With MACE-MPA-0 (machine-learned potential), we obtain for Ba4Ti3O10 in Cmce (-1.2% uniaxial strain along [010]) a mean atomic volume of 14 A^3/atom.
Calculations on GaCuS₂ in Ama2 with PBEsol yield a mean atomic volume of 18 A^3/atom. In the lab, GaCuS2 (I-42d) shows a volume of 18.72 Å³/atom (diffraction).
Calculations on HfZr3S8 in P-4m2 with PBEsol yield a mean atomic volume of 20 A^3/atom.
With PBE, we obtain for TaW2Mo in P2/m (-1% uniaxial strain along [010]) a mean atomic volume of 16 A^3/atom.
Calculations on WZ InAs with GFN1-xTB (tight binding) yield a mean atomic volume of 28 A^3/atom. Measurements on InAs (F-43m) find a volume of 27.79 Å³/atom (diffraction).
With PBEsol, we obtain for SnSiO4 in Pmmm (at 5 GPa) a mean atomic volume of 10 A^3/atom.
Calculations on In2BSbAs2 in Imm2 (-0.75% biaxial strain in the (001) plane) with PET-OMAD-S (machine-learned potential) yield a mean atomic volume of 24 A^3/atom.
Calculations on VTa₃Ti₄C₈ in C2/m (under uniaxial strain of +1.2% in the [001] direction) with PET-OMAD-S (machine-learned potential) yield a mean atomic volume of 10 A^3/atom.